DFT results

Ge3SiC (space group Cm) by DFT (r2SCAN) -> volume 17.4 Å³ per atom
GaAl<sub>4</sub>N<sub>2</sub>P<sub>3</sub> (space group R3m, no. 160) by DFT (r2SCAN) -> volume 16.3 Å³ per atom
GaCdBi<sub>2</sub> (space group Fm-3m, no. 225) by hybrid DFT (HSE06) -> volume 26.6 Å³ per atom
NbNiSi<sub>3</sub> (space group Cmmm, no. 65) by SevenNet-l3i5 (machine-learned potential) -> volume 14.2 Å³ per atom
LaB<sub>6</sub> (space group Pm-3m, no. 221) by DFT (r2SCAN) -> volume 10.2 Å³ per atom [experiment: volume = 10.26 Å³/atom (diffraction)]
VZnGa (space group P6<sub>3</sub>/mmc, no. 194) by DFT (r2SCAN) -> volume 14.3 Å³ per atom
Hg<sub>3</sub>Zn<sub>2</sub>S<sub>5</sub> (space group R3m, no. 160) by DFT (r2SCAN) -> volume 23.4 Å³ per atom
Au<sub>2</sub>CuSn (space group Fm-3m, no. 225), at p = 4 GPa by LAK -> volume 18.3 Å³ per atom